DFT results

Formula	Symmetry	System	Method	Remark	Volume [Å³/atom]	experiment
trigonal ZnGeN2	P3m1	-	AM05	-	11.6	ZnGeN2 (Pna21): volume = 11.40 Å³/atom (diffraction)
hexagonal close-packed Ru	-	at 10 GPa	SevenNet-0 (machine-learned potential)	-	13.5	Ru (P63/mmc) at ambient pressure: volume = 13.55 Å³/atom (diffraction)
monoclinic SiSn	Cm	+2% biaxial strain in the (100) plane	GGA-PBEsol	-	27.6	-
CuCrTe2	P-4m2	-	GGA-PBEsol	-	26.0	-
orthorhombic Bi3Rb2	Fmmm	-	GGA-PBE	-	44.6	-
orthorhombic Bi2Ba	Cmcm	-	GGA-PBEsol	-	35.2	-
sellaite (MgF2)	-	-0.8% uniaxial strain along [110]	vdW-DF-C09	-	11.0	unstrained MgF2 (P42/mnm): volume = 10.87 Å³/atom (diffraction)
tetragonal OsFeSr2O6	P4/mmm	P4/mmm order with 67% unlike pairs	PET-OMat-S (machine-learned potential)	-	12.6	-
cubic Si7Ge	P-43m	-	r²SCAN	-	20.4	-
TaTi3Si4	Pmmm	-	GGA-PBEsol	-	14.5	-
trigonal AlCuTe2	P3m1	-1% biaxial strain in the (0001) plane	GGA-PBEsol	-	26.6	-
trigonal Pt2Sn2S7Se	P3m1	-0.75% biaxial strain in the (0001) plane	PBE+D3(BJ)	-	20.3	-
tetragonal SiO2	I4/mmm	at 3 GPa	non-SCC DFTB (tight binding)	-	16.3	SiO2 (P3221) at ambient pressure: volume = 12.58 Å³/atom (298 K, diffraction)
hexagonal NbLiO2	P63/mmc	-0.5% biaxial strain in the (0001) plane	MACE-MPA-0 (machine-learned potential)	-	10.1	unstrained NbLiO2 (P63/mmc): volume = 9.66 Å³/atom (diffraction)
monoclinic SeS2	C2	C2 order with 33% unlike pairs	PET-OMAD-S+D3(BJ) (machine-learned potential)	doubtful: it relaxed to a cell whose proportions differ from the given one's by over 8%	20.8	-
trigonal AlIn5As6	P3m1	-2.25% biaxial strain in the (0001) plane	DFT-LDA	-	25.8	-